crystal  symmetry  case  functional  remark  result  lab value
K3As5O9  P31m, no. 157  -  DFT-HSE06  -  calculated band gap 4.19 eV  -
eta-Hf3N2  R-3m, no. 166  -1% biaxial strain in the (0001) plane  DFT-r2SCAN  -  density of states within about 0.2 eV of the Fermi level 0.262 states/eV per atom; energy relative to the unstrained cell 4.431 meV/atom; mean in-plane stress, positive in tension -5.054 GPa  -
ordered CoNiGe0.5Si1.5  Pm, no. 6  -1% uniaxial strain along [001]  DFT-PBEsol  -  lattice constant a 5.210 Å; lattice constant b 3.187 Å; lattice constant c 5.730 Å; density 6.846 g/cm³; mean distance to the nearest neighbour 2.267 Å; shortest distance from Si to its first shell of neighbours 2.238 Å  -
AgLiCu2Te2  P-3m1, no. 164  on the lattice of NaLiCu2Te2  DFT-PBE  -  density of states within about 0.2 eV of the Fermi level 0.110 states/eV per atom  -
CdZnAl4O8  F-43m  -  RPBE  doubtful  hole mass (harmonic mean over directions) 0.900 m_e  -
TiTaSiGe  Pmmn, no. 59  +2.4% biaxial strain in the (100) plane, other dimensions held  revPBE  -  density of states within about 0.2 eV of the Fermi level 0.467 states/eV per atom  -
Sc2GeSiO7  Cm, no. 8  +2.4% biaxial strain in the (010) plane, other dimensions held  DFT-PBE  -  mean in-plane stress, positive in tension 7.414 GPa  -
Mn2FeCo  Pmmm, no. 47  +1% biaxial strain in the (001) plane  DFT (LDA)  -  volume 10.5 Å³ per atom  -
KLaTi2O6  P4/mmm, no. 123  -  DFT-PBEsol  without LO-TO splitting  highest zone-center phonon 736 cm⁻¹  -
SnPtS4  -  sheet, +2% biaxial strain in its plane  DFT-PBE  -  mean distance to the nearest neighbour 2.454 Å; height between the outermost atoms 2.747 Å; shortest distance from S to its first shell of neighbours 2.417 Å; longest distance from S to its first shell of neighbours 2.611 Å  -
MgFeO3  R-3, no. 148  +1% uniaxial strain along [0001]  DFT-PBEsol  -  calculated band gap 0.00 eV  -
T1-phase sodium niobate  Cmcm, no. 63  -  DFT-PBEsol  -  volume 11.8 Å³ per atom  NaNbO3 (Pbcm): volume 11.88 Å³/atom (diffraction)